We ran DFT (LDA) on a 2D form of antimonselite (antimony triselenide) (1-layer) and found that its E_vac − E_VBM is 5.24 eV. In the lab, Sb2Se3 (orthorhombic, Pbnm setting, Pnma) shows an ionisation energy of 5.13 eV ((100) face, XPS valence band edge and secondary electron cut-off). We ran PBE+D3(BJ) on ordered AlP₀.₅As₀.₅ (112̄0) [R3m] (d_slab = 3.9 Å) and found that its E_vac − E_VBM is 5.82 eV. When a (010)-oriented surface of aluminium niobate (AlNbO₄) [Cmmm] (d_slab = 9.7 Å) is calculated with DFT-HSE06, the E_vac − E_VBM is 8.12 eV. When the (100) surface of BaSrHf2O6 [I-42m] (5.8 Å film) is calculated with DFT-PBEsol, the E_vac − E_VBM is 4.96 eV. We ran revPBE+D3 on MgKAs (112̄0) [P6₃mc] (d_slab = 6.7 Å) and found that its E_vac − E_VBM is 3.38 eV. We ran HSE06@PBE on the (110) surface of zinc-blende AlP [F-43m] (7.7 Å film) and found that its E_vac − E_VBM is 6.26 eV. When a sheet of In2SeS [R3m] (1 layer) is calculated with r²SCAN+D3(BJ) (remark: doubtful), the E_vac − E_VBM is 6.56 eV. When a 2D form of SnZr₂HfS₈ [Cm] (1-layer) is calculated with r²SCAN+rVV10, the E_vac − E_VBM is 6.87 eV. We ran DFT-PBE on Pb₃SSeTe (112̄0) [P3m1] (d_slab = 4.3 Å) and found that its E_vac − E_VBM is 4.79 eV. We ran r²SCAN+D3(BJ) on a 2D form of gallium(II) telluride (GaTe) [R3m] (layer count 3) (remark: doubtful) and found that its E_vac − E_VBM is 4.92 eV. In the lab, GaTe (C2/m) shows an ionisation energy of 4.95 eV. When a (001)-oriented surface of tin(IV) sulfide (SnS₂) [Fd3̄m] (d_slab = 7.8 Å) is calculated with DFT-PBEsol, the E_vac − E_VBM is 5.99 eV. Experiment gives SnS2 (2H polytype, hexagonal layered, P-3m1) an ionisation energy of 6.44 eV (single crystal, (001) face, 300 K, XPS valence band and secondary electron cut-off). When a sheet of CdI2-type GeI2 [P-3m1] (2 layers) is calculated with DFT-PBE, the E_vac − E_VBM is 5.79 eV. When ReSr₂LiO₆ (100) [I4/m] (d_slab = 11.0 Å) is calculated with DFT-PBEsol, the E_vac − E_VBM is 5.61 eV. When ordered Sc₀.₅Ga₀.₅N (112̄0) [P3m1] (d_slab = 8.5 Å) is calculated with DFT-PBE, the E_vac − E_VBM is 4.35 eV. When the (10-10) surface of cinnabar HgTe [P3121] (10.4 Å film) is calculated with DFT-PBEsol, the E_vac − E_VBM is 4.86 eV. In experiments on HgTe (F-43m), the ionisation energy is 5.5 eV (photoelectric threshold). We ran WC on the (10-10) surface of wurtzite GaN [P63mc] (5.5 Å film) and found that its E_vac − E_VBM is 5.97 eV. Experimentally, GaN (P63mc) has an ionisation energy of 7.5 eV (p-type; sum of electron affinity and band gap). We ran HSE03 on a sheet of Sb2Se2Te [R3m] (2 layers) (remark: doubtful) and found that its E_vac − E_VBM is 4.68 eV. When AuRbI₃ (100) [C2/m] (d_slab = 5.9 Å) is calculated with HSE06@PBE, the E_vac − E_VBM is 5.56 eV. We ran DFT-HSE06 on a sheet of Pt3SeS5 (remark: doubtful) and found that its E_vac − E_VBM is 6.99 eV. When ordered Ge₀.₅Si₀.₅O₂ (001) [P2₁] (d_slab = 14.1 Å) is calculated with DFT (LDA), the E_vac − E_VBM is 8.08 eV. We ran rVV10 on a 2D form of ordered In₀.₅Ga₀.₅S₀.₅Se₀.₅ [P6₃mc] (1-layer) and found that its E_vac − E_VBM is 5.93 eV. We ran DFT-PBEsol on ordered Si₀.₅Ge₀.₂₅Sn₀.₂₅ (112̄0) [P3m1] (H-capped slab of thickness 4.1 Å) and found that its E_vac − E_VBM is 5.47 eV. When a sheet of Janus SnSSe [P3m1] (2 layers) is calculated with DFT (LDA) (remark: doubtful), the E_vac − E_VBM is 6.57 eV. When ordered HgS₀.₆Te₀.₄ (112̄0) [R3m] (d_slab = 8.8 Å) is calculated with DFT-PBE, the E_vac − E_VBM is 5.31 eV. We ran DFT (LDA) on a 2D form of ordered W₀.₅Mo₀.₅S₂ [Cm] (1-layer) and found that its E_vac − E_VBM is 6.02 eV. When ordered Ga₀.₅Al₀.₅P₀.₅Sb₀.₅ (112̄0) [R3m] (d_slab = 8.2 Å) is calculated with DFT-PBEsol, the E_vac − E_VBM is 5.04 eV. We ran rVV10 on a 2D form of alpha-stannous oxide (layer count 5) and found that its E_vac − E_VBM is 4.36 eV. Experimentally, SnO (P4/nmm) has an ionisation energy of 4.65 eV (film, p-type, measured in air, photoelectron spectroscopy in air). When wurtzite cadmium sulphide (101̄0) (d_slab = 3.6 Å) is calculated with PBE0@PBE, the E_vac − E_VBM is 6.73 eV. When CdS (P63mc) is measured, the ionisation energy is 7.21 eV. When a 2D form of arsenic(III) sulfide (As₂S₃) is calculated with DFT-PBE, the E_vac − E_VBM is 5.79 eV. When a (112̄0)-oriented surface of IGZO (InGaZnO₄) [R3m] (d_slab = 8.3 Å) is calculated with DFT-PBEsol, the E_vac − E_VBM is 6.11 eV. We ran DFT-PBE on a 2D form of Mo₂WS₆ and found that its E_vac − E_VBM is 5.82 eV. We ran DFT (LDA) on a 2D form of ScLaTe₃ [P3m1] (layer count 2) (remark: doubtful) and found that its E_vac − E_VBM is 4.48 eV.